Compound & Space group & Case & Method & Largest spin moment on one atom [μB] & experiment \\
\hline
cuprous chromite & Cmcm & at 1.5 gigapascals & HSE06 & 2.836 & CuCrO2 (R-3m) at ambient pressure: ordered moment 2.8 μB (single crystal, for Cr, 5 K, neutron diffraction) \\